At the DFT-LDA level, Cr2AlBi (space group P21) (+3% biaxial strain in the (001) plane) shows a unit-cell parameter a of 5.069 angstrom, a length of lattice vector b of 5.206 angstrom, a lattice parameter c of 4.791 angstrom, a density of 8.931 g/cm³, a mean nearest-neighbour (NN) spacing of 2.531 angstrom and a distance from bismuth to the closest atom in its first coordination shell of 2.607 angstrom.
At the DFT (PBEsol) level, ordered NiGe0.5Si0.5 (space group Pmc21) (-1.5% uniaxial strain along [010]) shows a unit-cell parameter a of 3.423 angstrom, a length of lattice vector b of 5.556 angstrom, a lattice parameter c of 5.220 angstrom, a density of 7.296 g/cm³, a mean nearest-neighbour (NN) spacing of 2.291 angstrom and a distance from silicon to the closest atom in its first coordination shell of 2.267 angstrom.
At the DFT (PBE) level, La5FePb3 (space group P63/mcm) shows a unit-cell parameter a of 9.801 angstrom and a lattice parameter c of 6.889 angstrom.
At the DFT (PBE) level, Er2Ni2Sn (space group P4/mbm) shows a unit-cell parameter a of 7.311 angstrom and a lattice parameter c of 3.617 angstrom. Experiment gives Er2Ni2Sn (P4/mbm) a = 7.272 Å (X-ray diffraction).
According to DFT (PBE), GaP (space group R-3m) has a unit-cell parameter a of 3.883 angstrom, a lattice parameter c of 19.30 angstrom, a density of 3.982 g/cm³, a mean nearest-neighbour (NN) spacing of 2.310 angstrom, a distance from gallium to the closest atom in its first coordination shell of 2.403 angstrom and a maximum distance from Ga to its first-shell neighbors of 2.487 angstrom. As measured, GaP (F-43m) has a density of 4.13 g/cm³ (theoretical density).
According to DFT (PBEsol), TaMo2CrN4 (space group P-6m2) has a unit-cell parameter a of 2.821 angstrom, a lattice parameter c of 11.10 angstrom, a density of 10.44 g/cm³ and a mean nearest-neighbour (NN) spacing of 2.122 angstrom.
At the rev-vdW-DF2 level, ordered Sb2Se0.5Te2.5 (space group R-3m) shows a unit-cell parameter a of 4.274 angstrom, a lattice parameter c of 60.18 angstrom, a density of 6.301 g/cm³ and a mean nearest-neighbour (NN) spacing of 3.036 angstrom.
At the DFT (PBE) level, delta-NbN shows a unit-cell parameter a of 4.410 angstrom, a density of 8.283 g/cm³ and a mean nearest-neighbour (NN) spacing of 2.205 angstrom. In experiments on it, a = 4.392 Å (NaCl type) and the density is 8.4 g/cm³ (fcc, 298 K).
At the DFT (PBE) level, Y2AlN3 (space group P-3m1) (at 3 GPa) shows a unit-cell parameter a of 3.295 angstrom, a lattice parameter c of 7.933 angstrom, a density of 5.496 g/cm³, a mean nearest-neighbour (NN) spacing of 2.289 angstrom and a ⟨d_NN⟩ (Y site, 6-fold coordination) of 2.379 angstrom.
According to r2SCAN meta-GGA, ordered GeSe0.5Te0.5 (space group P4/mmm) (at 1.5 GPa) has a unit-cell parameter a of 4.071 angstrom, a lattice parameter c of 5.759 angstrom, a density of 6.121 g/cm³, a mean nearest-neighbour (NN) spacing of 2.879 angstrom, a distance from tellurium to the closest atom in its first coordination shell of 2.879 angstrom and a maximum distance from Te to its first-shell neighbors of 2.880 angstrom.
At the DFT (PBEsol) level, PbZrO3 (space group Pm-3m) (at 5 GPa) shows a unit-cell parameter a of 4.096 angstrom, a density of 8.373 g/cm³ and a mean nearest-neighbour (NN) spacing of 2.217 angstrom. In the lab, PbZrO3 (cubic perovskite, Pm-3m) at ambient pressure shows a = 4.161 Å (520 K) and a density of 7.9826 g/cm³ (520 K, X-ray density from lattice constant).
At the DFT (PBE) level, ordered Hf0.5Ti0.5Si (space group P21/m) shows a unit-cell parameter a of 5.148 angstrom, a length of lattice vector b of 3.719 angstrom, a lattice parameter c of 6.760 angstrom, a density of 7.250 g/cm³, a mean nearest-neighbour (NN) spacing of 2.541 angstrom and a conventional unit cell angle β of 90.95 degrees.
According to DFT (PBE), ordered SnSe0.75S0.25 (space group Pm-3m) (+2.4% biaxial strain in the (111) plane) has a unit-cell parameter a of 6.058 angstrom, a density of 5.564 g/cm³, a mean nearest-neighbour (NN) spacing of 3.029 angstrom, a distance from sulfur to the closest atom in its first coordination shell of 3.029 angstrom, a maximum distance from S to its first-shell neighbors of 3.029 angstrom and a relative change in the (111) interplanar spacing of -2.249 %.
According to DFT (PBEsol), W2MoO9 (space group Cmmm) has a unit-cell parameter a of 7.407 angstrom, a length of lattice vector b of 12.80 angstrom, a lattice parameter c of 3.803 angstrom, a density of 5.598 g/cm³, a mean nearest-neighbour (NN) spacing of 1.901 angstrom and a distance from tungsten to the closest atom in its first coordination shell of 1.901 angstrom.
At the DFT (PBE) level, Ba3SrNb2O9 (space group P-3m1) (-1.5% biaxial strain in the (0001) plane) shows a unit-cell parameter a of 5.917 angstrom, a lattice parameter c of 7.884 angstrom, a density of 5.761 g/cm³, a mean nearest-neighbour (NN) spacing of 2.178 angstrom, a distance from strontium to the closest atom in its first coordination shell of 2.424 angstrom and a maximum distance from Sr to its first-shell neighbors of 2.424 angstrom.
According to DFT (PBEsol), Pb3ZrTi2O9 (space group Pmm2) (+2% biaxial strain in the (001) plane) has a unit-cell parameter a of 4.037 angstrom, a length of lattice vector b of 12.01 angstrom, a lattice parameter c of 4.159 angstrom, a density of 7.848 g/cm³, a mean nearest-neighbour (NN) spacing of 2.028 angstrom and a distance from titanium to the closest atom in its first coordination shell of 1.759 angstrom.